## anatase HfO2, (001) plane strained biaxially by -1%
PBEsol results
volume: 13.7 Å³ per atom
experiment: unstrained HfO2 (P21/c): volume = 11.53 Å³/atom (diffraction)

## calcite-type ScBO3
PBE results
volume: 10.2 Å³ per atom
experiment: volume = 9.93 Å³/atom (diffraction)

## CeMg2Si2-type BaPd2As2
r²SCAN results
volume: 22.3 Å³ per atom

## SnSiO4 in #88
rigid-ion Morse (force field) results
volume: 10.1 Å³ per atom